Calculations on B1 lead selenide (at a pressure of 4 GPa) with DFT (LDA) yield a volume per atom of 25.8 Å³ per atom. When PbSe (Fm-3m) at ambient pressure is measured, the volume is 28.71 Å³/atom (diffraction).
With r2SCAN+rVV10, we obtain for ordered Cd0.5Zn0.5Se in P3m1, trigonal (keeping the CdZnS2 lattice) a calculated energy gap of 1.53 eV. Experiment gives unstrained Cd0.5Zn0.5Se (alloy, F-43m) a band gap of 2.1 eV (experimental value quoted from Adachi's 2009 compilation).
Calculations on MgZn5O6 in R3, rhombohedral (biaxial ε∥ = +2%, (0001) plane) with DFT-PBEsol yield an out-of-plane strain normal to (0001) of -2.213 %.
With HSE06@PBE, we obtain for a sheet of ZrPtS2Se2 (+0.8% biaxial strain in its plane) (remark: doubtful) an electron affinity of 5.04 eV.
With rev-vdW-DF2, we obtain for W3O5Se4 in Amm2, orthorhombic a volume per atom of 22.4 Å³ per atom.
With DFT-r2SCAN, we obtain for L12 TiCo3 in Pm-3m (remark: doubtful; without LO-TO splitting) a highest phonon wavenumber at q = 0 (without LO–TO splitting) of 303 cm⁻¹.
Calculations on CoNiSi4 in P4/mmm, tetragonal with MACE-MPA-0 (machine-learned potential) yield a volume per atom of 13.1 Å³ per atom.
Calculations on rutile-type ruthenium dioxide (biaxial ε∥ = +1.2%, (001) plane) with DFT-PBEsol yield an out-of-plane strain normal to (001) of -0.911 %.
With SCAN, we obtain for Ag9InSn2 in P2 a D(E) averaged from about 0.4 eV below to about 0.4 eV above EF of 0.273 states/eV per atom.
With PET-OMat-S (machine-learned potential), we obtain for Hf2Zr4CB5 in P3m1, trigonal (-3% [0001] uniaxial strain, lateral dimensions fixed) a strain energy of 9.209 meV/atom and a uniaxial stress (tension positive) of -6.916 GPa.
Calculations on ordered AgAlSe0.5S1.5 in C2, monoclinic (biaxial ε∥ = +1.5%, (001) plane) with MACE-MPA-0 (machine-learned potential) yield a volume per atom of 22.9 Å³ per atom.
Calculations on Ru2MoGe2Si4 in Cm with PET-OMAD-S (machine-learned potential) yield a wavenumber of the lowest-lying optical phonon at the Brillouin zone centre (negative if imaginary) of 123.9 cm⁻¹.
Calculations on LiMoN2 in R3m, rhombohedral (biaxial ε∥ = +1%, (10-10) plane) with DFT-PBE yield an out-of-plane strain normal to (10-10) of -0.411 %.
With DFT (LDA), we obtain for oP10-iron tetraboride (at a pressure of 7.5 GPa) a D(E) averaged from about 0.2 eV below to about 0.2 eV above EF of 0.326 states/eV per atom.
Calculations on Na2ZrMoO6 in R3, rhombohedral with PET-MAD-S 1.6+D3(BJ) (machine-learned potential) yield a wavenumber of the lowest-lying optical phonon at the Brillouin zone centre (negative if imaginary) of 93.86 cm⁻¹.
Calculations on Rb2SrPbBr6 in P21/c with DFT-PBE yield a volume per atom of 40.0 Å³ per atom.
With DFT-PBEsol, we obtain for fcc rhodium a stiffness matrix element C44 of 213.1 GPa, a Poisson's ratio νH in the Hill approximation of 0.253, an aggregate compressional wave velocity VP of 6.476 km/s, an isotropic aggregate VS of 3.726 km/s and a θD from elastic constants of 517.4 K. When it is measured, the C44 is 184 GPa (single crystal), the Poisson's ratio is 0.26 (polycrystal, 295 K), the longitudinal speed of sound is 6.194 km/s (298 K), the transverse speed of sound is 3.64 km/s (polycrystal) and the Debye temperature is 478 K (from elastic constants).
With DFT-PBEsol, we obtain for 4H-silicon carbide (biaxial ε∥ = -1.2%, (0001) plane) an out-of-plane strain normal to (0001) of 0.246 %.
With DFT-PBEsol, we obtain for diniobium carbide in Fd-3m, cubic a theoretical density of 7.903 g/cm³, a nearest-neighbor distance averaged over all atoms of 2.168 angstrom, a unit-cell parameter a of 8.729 angstrom and a mean distance d_avg of the 3 nearest atoms from the Nb site of 2.168 angstrom. When Nb2C (hexagonal) is measured, the density is 7.8 g/cm³ (298 K).
Calculations on CuBS2 in Amm2 with rev-vdW-DF2 yield a formation energy from the elements of -0.30 eV/atom.
Calculations on CoCuAl in I4mm, tetragonal with DFT-r2SCAN yield a mean carrier speed at the Fermi energy of 4.486 10⁵ m/s.
With TPSS, we obtain for NbIrCoNi in Pmmm, orthorhombic a volume per atom of 13.1 Å³ per atom.
With DFT-PBE, we obtain for ordered Hf0.25Zr0.5Ti0.25O2 in Pm, monoclinic (+3% (001) biaxial strain, out-of-plane dimension fixed) an average electron effective mass of 1.36 m_e.
With PET-OMat-S (machine-learned potential), we obtain for ordered Ge0.75Sn0.25 in P63mc, hexagonal a formation energy from the elements of 0.05 eV/atom.